Compound & Space group & System & Method & Remark & Result & observed \\
\hline
Rb2LiSbI6 & Fm-3m & - & DFT (r2SCAN) & - & calculated band gap 2.0 eV & - \\
MoVTaO$_{8}$ & Cm & - & PET-OMat-S (machine-learned potential) & - & lowest optical phonon at the zone centre (negative if imaginary) -208.3 cm⁻¹ & - \\
AuCuO4Cl2 & - & sheet & DFT-PBE & - & mean distance to the nearest neighbour 1.734 Å; height between the outermost atoms 2.743 Å; lattice constant a 3.954 Å; lattice constant b 7.122 Å; mean distance from the Cl site to its 2 nearest neighbours 2.358 Å & - \\
NiCrBa$_{2}$O$_{6}$ & P4/mmm & - & DFT-PBE & - & net moment 0.1 μB per atom & - \\
t-tellurium & - & +1.2% [1-100] uniaxial strain & DFT (LDA) & - & lowest optical phonon at the zone centre (negative if imaginary) 78.93 cm⁻¹ & - \\
SbNbO4 & P-4m2 & - & MACE-MPA-0 (machine-learned potential) & - & energy of formation -2.0 eV per atom & - \\
dicesium tin hexaiodide double perovskite & - & -1% biaxial strain parallel to (001) & PET-MAD-S 1.6+D3(BJ) (machine-learned potential) & - & volume 43 Å³ per atom & unstrained Cs2SnI6 (Fm-3m): volume 43.67 Å³/atom (293 K, diffraction) \\
bismuth vanadium tetraoxide & Cmmm & - & vdW-DF-cx & - & energy of formation -1.8 eV per atom & - \\
Li2NbBiO6 & R3 & +3% biaxial strain in the (0001) plane & optB88-vdW & - & energy relative to the unstrained cell 15.40 meV/atom; mean in-plane stress, positive in tension 6.106 GPa & - \\
Cs2CuAlBr6 & Fm-3m & - & DFT (r2SCAN) & doubtful & hole mass (harmonic mean over directions) 1.164 m_e & - \\
Al$_{8}$Mn$_{4}$Lu & I4/mmm & under 4 GPa pressure & DFT-PBEsol & - & change in volume -2.577 % & - \\
IrSbFe2O6 & Cmc2_1 & - & PBE+U & - & largest spin moment on one atom 3.730 μB & - \\